DFT-PBEsol gives trigonal GeTiO4 (P-3m1) (+1.5% uniaxial strain along [11-20]) a lattice constant a of 5.731 Å, a lattice constant c of 18.90 Å, a density of 2.254 g/cm³, a mean distance to the nearest neighbour of 1.755 Å, a shortest distance from Ge to its first shell of neighbours of 1.737 Å and a longest distance from Ge to its first shell of neighbours of 1.747 Å.
DFT-r2SCAN gives a sheet of GaTeCl a lattice constant a of 4.116 Å, a lattice constant b of 5.874 Å, a mean distance to the nearest neighbour of 2.328 Å and a height between the outermost atoms of 5.254 Å.
DFT-PBEsol predicts that rhombohedral BiTe3 (R3m) has a lattice constant a of 4.182 Å, a lattice constant c of 24.94 Å, a density of 7.806 g/cm³ and a mean distance to the nearest neighbour of 3.157 Å.
PBE+U gives MnGaB3O7 (Cmme) a lattice constant a of 7.928 Å, a lattice constant b of 11.86 Å and a lattice constant c of 4.488 Å.
DFT-PBE gives Ga3AlSb3As (Amm2) (-1.2% biaxial strain in the (001) plane) a lattice constant a of 4.260 Å, a lattice constant b of 8.536 Å, a lattice constant c of 12.32 Å, a density of 5.014 g/cm³, a mean distance to the nearest neighbour of 2.585 Å and a shortest distance from Sb to its first shell of neighbours of 2.630 Å.
DFT-PBE predicts that BaHfO2F2 (R3m) has a lattice constant a of 3.884 Å, a lattice constant c of 20.52 Å, a density of 7.171 g/cm³, a mean distance to the nearest neighbour of 2.214 Å, a shortest distance from F to its first shell of neighbours of 2.240 Å and a longest distance from F to its first shell of neighbours of 2.934 Å.
PBE+U predicts that orthorhombic NiRhF5 (Cmcm) has a lattice constant a of 3.829 Å, a lattice constant b of 10.15 Å and a lattice constant c of 9.660 Å.
DFT-PBEsol predicts that monoclinic K4CuAlF8 (C2/m) (-3% biaxial strain in the (001) plane) has a lattice constant a of 13.59 Å, a lattice constant b of 3.710 Å, a lattice constant c of 8.782 Å, a density of 3.137 g/cm³, a mean distance to the nearest neighbour of 2.093 Å and a shortest distance from K to its first shell of neighbours of 2.429 Å.
DFT-PBE predicts that MgZn4SeTe4 (Imm2) (+1.2% uniaxial strain along [001]) has a lattice constant a of 4.336 Å, a lattice constant b of 4.338 Å, a lattice constant c of 31.17 Å, a density of 4.958 g/cm³, a mean distance to the nearest neighbour of 2.649 Å and a shortest distance from Mg to its first shell of neighbours of 2.788 Å.
DFT-PBE gives trigonal ordered Ga0.5Al0.5N (P3m1) (+1.2% biaxial strain in the (0001) plane) a lattice constant a of 3.210 Å, a lattice constant c of 15.33 Å, a density of 4.541 g/cm³, a mean distance to the nearest neighbour of 1.932 Å, a shortest distance from Ga to its first shell of neighbours of 1.961 Å and a longest distance from Ga to its first shell of neighbours of 1.990 Å.
DFT (LDA) predicts that cubic PtNiSi (F-43m) has a lattice constant a of 5.503 Å, a density of 11.23 g/cm³ and a mean distance to the nearest neighbour of 2.383 Å.
DFT-r2SCAN predicts that orthorhombic ordered InP0.75Sb0.25 (Amm2) has a lattice constant a of 4.287 Å, a lattice constant b of 8.595 Å, a lattice constant c of 12.15 Å, a density of 4.999 g/cm³ and a mean distance to the nearest neighbour of 2.593 Å.
DFT (LDA) gives tetragonal Li2SrGeS4 (I-42m) a lattice constant a of 6.453 Å, a lattice constant c of 7.569 Å, a density of 3.186 g/cm³, a mean distance to the nearest neighbour of 2.361 Å, a shortest distance from Sr to its first shell of neighbours of 3.026 Å and a longest distance from Sr to its first shell of neighbours of 3.107 Å. Measurements on it find a = 6.542, c = 7.751 Å (293 K, diffraction) and a density of 3.027 g/cm³ (tetragonal, X-ray density).
DFT-r2SCAN predicts that orthorhombic ThAu (Cmcm) (-3% biaxial strain in the (001) plane) has a lattice constant a of 3.736 Å, a lattice constant b of 11.46 Å, a lattice constant c of 4.758 Å, a density of 13.99 g/cm³, a mean distance to the nearest neighbour of 3.050 Å and a shortest distance from Au to its first shell of neighbours of 2.970 Å.
DFT-PBEsol predicts that monoclinic YGa2AlN4 (Pm) (+0.8% biaxial strain in the (001) plane) has a lattice constant a of 5.241 Å, a lattice constant b of 3.332 Å, a lattice constant c of 5.816 Å, a density of 5.092 g/cm³, a mean distance to the nearest neighbour of 1.948 Å and a shortest distance from Y to its first shell of neighbours of 2.141 Å.
PBE+D3(BJ) gives monoclinic MgSn3O4 (Cm) (remark: doubtful) a lattice constant a of 5.165 Å.
rVV10 gives rhombohedral GeSb2Se4 (R-3m) a lattice constant a of 4.096 Å, a lattice constant c of 37.59 Å, a density of 5.765 g/cm³ and a mean distance to the nearest neighbour of 2.835 Å.
DFT-r2SCAN predicts that cubic ZnTe (zinc telluride) (F-43m) has a lattice constant a of 6.113 Å, a density of 5.613 g/cm³ and a mean distance to the nearest neighbour of 2.647 Å. In experiments on it, a = 6.1 Å (300 K) and the density is 5.7 g/cm³ (zincblende).
DFT-r2SCAN predicts that zinc-blende germanium carbide (F-43m) has a lattice constant a of 4.571 Å, a density of 5.886 g/cm³ and a mean distance to the nearest neighbour of 1.979 Å.
PBE+D3(BJ) gives WMoS2Se2 (P-6m2) a lattice constant a of 3.211 Å, a lattice constant c of 12.45 Å, a density of 7.496 g/cm³ and a mean distance to the nearest neighbour of 2.468 Å.
DFT-PBEsol gives 8H-ZnS (P63mc) a lattice constant a of 3.788 Å, a lattice constant c of 24.77 Å, a density of 4.205 g/cm³ and a mean distance to the nearest neighbour of 2.320 Å. Experimentally, it has a = 3.82, c = 24.96 Å (8H). Experimentally, ZnS (phase not stated) has a density of 4.09 g/cm³ (298 K, CVD).
DFT-PBEsol gives V3Mn3Sn2 (Amm2) (+1.6% biaxial strain in the (001) plane) a lattice constant a of 4.424 Å, a lattice constant b of 5.618 Å, a lattice constant c of 9.266 Å, a density of 8.005 g/cm³, a mean distance to the nearest neighbour of 2.405 Å and a shortest distance from Mn to its first shell of neighbours of 2.291 Å.
DFT-PBEsol gives monoclinic ordered NiGe0.5Si0.5 (P2_1/m) a lattice constant a of 5.235 Å, a lattice constant b of 3.373 Å, a lattice constant c of 5.669 Å, a density of 7.237 g/cm³, a mean distance to the nearest neighbour of 2.294 Å and a β of the conventional cell of 90.09 °.
r²SCAN+D3(BJ) gives tetragonal GaN5O14 (I-4) (at 4.5 GPa) a lattice constant a of 8.467 Å, a lattice constant c of 5.701 Å, a density of 2.956 g/cm³, a mean distance to the nearest neighbour of 1.264 Å, a shortest distance from O to its first shell of neighbours of 1.134 Å and a longest distance from O to its first shell of neighbours of 1.337 Å. Experimentally, GaN5O14 (I-4) at ambient pressure has a = 9.277, c = 6.115 Å (single crystal, 298 K, single-crystal X-ray diffraction).
PBE+D3(BJ) gives trigonal InGa3Te2Se2 (P3m1) (+1% uniaxial strain along [0001]) a lattice constant a of 3.989 Å, a lattice constant c of 16.51 Å, a density of 5.379 g/cm³, a mean distance to the nearest neighbour of 2.575 Å, a shortest distance from Ga to its first shell of neighbours of 2.448 Å and a longest distance from Ga to its first shell of neighbours of 2.650 Å.
DFT-PBE gives ZrTi5N6 (C2/m) a lattice constant a of 15.84 Å, a lattice constant b of 3.053 Å, a lattice constant c of 5.287 Å, a density of 5.711 g/cm³, a mean distance to the nearest neighbour of 2.124 Å and a β of the conventional cell of 109.4 °.
DFT-PBEsol predicts that tetragonal Fe2Ni (I4/mmm) has a lattice constant a of 2.438 Å, a lattice constant c of 10.96 Å, a density of 8.689 g/cm³ and a mean distance to the nearest neighbour of 2.438 Å.
DFT (LDA) predicts that trigonal ordered AlP0.5As0.5 (P3m1) (+2% biaxial strain in the (0001) plane) has a lattice constant a of 3.989 Å, a lattice constant c of 18.95 Å, a density of 3.049 g/cm³, a mean distance to the nearest neighbour of 2.392 Å, a shortest distance from Al to its first shell of neighbours of 2.356 Å and a longest distance from Al to its first shell of neighbours of 2.442 Å.
DFT-PBEsol gives Fe2OSe (Cmmm) (+1% biaxial strain in the (001) plane) a lattice constant a of 5.478 Å, a lattice constant b of 5.494 Å, a lattice constant c of 3.509 Å, a density of 6.500 g/cm³, a mean distance to the nearest neighbour of 2.108 Å and a shortest distance from Fe to its first shell of neighbours of 1.939 Å.
DFT-r2SCAN predicts that monoclinic Ta3VO10 (Pm) (-1% uniaxial strain along [100]) has a lattice constant a of 3.857 Å, a lattice constant b of 3.794 Å, a lattice constant c of 12.76 Å, a density of 6.704 g/cm³, a mean distance to the nearest neighbour of 1.863 Å and a shortest distance from V to its first shell of neighbours of 1.606 Å.
DFT-PBE gives monoclinic Mn2Fe3Ni5 (P2/m) (-3% biaxial strain in the (001) plane) a lattice constant a of 6.055 Å, a lattice constant b of 2.520 Å, a lattice constant c of 7.638 Å, a density of 8.453 g/cm³, a mean distance to the nearest neighbour of 2.485 Å and a shortest distance from Ni to its first shell of neighbours of 2.476 Å.
DFT-PBEsol gives orthorhombic Pb2ZrGeO6 (Amm2) (-3.6% biaxial strain in the (100) plane) a lattice constant a of 7.822 Å, a lattice constant b of 5.649 Å, a lattice constant c of 5.831 Å, a density of 8.691 g/cm³, a mean distance to the nearest neighbour of 2.001 Å and a shortest distance from Pb to its first shell of neighbours of 2.462 Å.